Calculated properties

Compound, Space group, System, Functional, Remark, Result, measured
trigonal lithium gallium sulfide, P3m1, -, DFT (PBE), doubtful, hole mass (harmonic mean over directions) 0.894 m_e, -
trigonal TiMg4SiO8, P3m1, -, r2SCAN meta-GGA, -, volume 11 Å³/atom, -
tetragonal ordered AlAs0.25Sb0.75, I-42m, -, SCAN, -, transverse speed of sound in a polycrystal 2.913 km/s; elastic Debye temperature 318.9 K, -
AuB3Sb3, Pm, -, revPBE, -, density of states within about 0.2 eV of the Fermi level 0.372 states/eV per atom, -
tetragonal NiCoRu2, P4/mmm, cell parameters taken from Fe2CoNi, rSCAN, -, theoretical band gap 0.0 eV, -
monoclinic Ge8S2Se5Te, Pm, -, r2SCAN meta-GGA, -, hole mass (harmonic mean over directions) 0.408 m_e, -
orthorhombic ordered Hf0.75Zr0.25O2, Pmm2, +1.6% (001) biaxial strain, DFT (PBE), -, longest distance from Zr to its first shell of neighbours 2.092 Å; strain normal to the (001) plane -0.592 %, -
CdBe3S2Se2, P3m1, -, DFT (PBEsol), -, energy of formation -0.8 eV/atom, -
hexagonal B2NAs, P-6m2, -, rVV10, -, volume 14 Å³/atom, -
Cu2ZnHfS4, I-4, -, DFT (PBEsol), -, energy of formation -0.8 eV/atom, -
rhombohedral Co7Mo3Ti3, R3m, -0.75% (11-20) biaxial strain, DFT (PBE), -, density of states within about 0.4 eV of the Fermi level 1.182 states/eV per atom, -
orthorhombic Fe7Mn, Cmmm, "(010) biaxial strain, ε_∥ = +1%, ε_⊥ = 0", DFT (PBEsol), -, "density of states within about 0.2 eV of the Fermi level 1.022 states/eV per atom; spin polarisation near the Fermi level 45.42 %; largest spin moment on one atom 2.174 μB; energy relative to the unstrained cell 3.486 meV/atom; mean in-plane stress, positive in tension 5.063 GPa", -
CuPt-ordered InAs0.5Sb0.5, -, -, DFT-LDA, -, volume 31 Å³/atom, -
cubic ordered Al0.75In0.25P, P-43m, +1% (001) biaxial strain, DFT-LDA, -, volume 21 Å³/atom, -
rutile titania, P42/mnm, -, DFT (PBEsol), doubtful, static permittivity 440, "static permittivity 100 (rutile, ceramic)"
monoclinic ordered Hf0.5Ti0.5I4, P2, "under uniaxial strain of +1% in the [100] direction, other dimensions fixed", DFT (PBE), doubtful, mean electron mass 2.36 m_e, -
tetragonal zirconium oxide, P42/mnm, cell parameters taken from SnO2, DFT (PBEsol), -, theoretical smallest direct gap 3.728 eV, "unstrained ZrO2 (monoclinic, P21/c): smallest direct gap 5.3 eV (electron energy loss spectroscopy)"
orthorhombic titanium monosilicide, Cmmm, "(010) biaxial strain, ε_∥ = +1%, ε_⊥ = 0", DFT (PBEsol), -, "density of states within about 0.2 eV of the Fermi level 0.546 states/eV per atom; mean Fermi velocity 4.371 10⁵ m/s; energy relative to the unstrained cell 2.307 meV/atom; mean in-plane stress, positive in tension 3.475 GPa", -
cinnabar mercuric telluride, -, -, PBE+D3(BJ), -, lowest optical phonon at the zone centre (negative if imaginary) 25.11 cm⁻¹, -
Al4P3As, Pm, "+1.5% biaxial strain in the (100) plane, other dimensions held", GFN1-xTB (tight binding), -, "energy relative to the unstrained cell 4.800 meV/atom; mean in-plane stress, positive in tension 2.244 GPa", -
hexagonal Mg4PI5, P-62m, -, r2SCAN meta-GGA, -, volume 35 Å³/atom, -
orthorhombic AlBiPAs, Pmm2, -, HSE03, -, theoretical band gap 0.0 eV, -
monoclinic Hf6C5, C2/m, -, SCAN, -, theoretical band gap 0.0 eV, -
monoclinic TaAl2SbO8, P2, -, r2SCAN meta-GGA, -, mean distance from the Sb site to its 6 nearest neighbours 1.994 Å, -
delafossite copper tantalum nitride, R-3m, -, r2SCAN meta-GGA, doubtful, mean electron mass 0.35 m_e, -
InAlN2, P3m1, +1% biaxial strain in the (0001) plane, DFT-LDA, -, "energy relative to the unstrained cell 2.563 meV/atom; mean in-plane stress, positive in tension 3.170 GPa", -
monoclinic In3AlN2As2, Pm, -, DFT (PBEsol), -, density of states within about 0.2 eV of the Fermi level 0.124 states/eV per atom, -
monoclinic Ru2CoP2O10, P21/c, -, PBE+U, -, energy of formation -2.0 eV/atom, -
hexagonal NiCo4Ge, P-6m2, at a pressure of 2.5 GPa, r2SCAN meta-GGA, -, volume 11 Å³/atom, -
cubic RuSi2, Fm-3m, -, DFT (PBE), -, volume 15 Å³/atom, -
simple cubic elemental antimony, -, -, DFT (PBE), doubtful, density of states within about 0.2 eV of the Fermi level 0.498 states/eV per atom; mean Fermi velocity 15.84 10⁵ m/s, -
CsCl-type caesium bromide, -, +2.4% (110) biaxial strain, DFT (PBEsol), -, volume 39 Å³/atom, -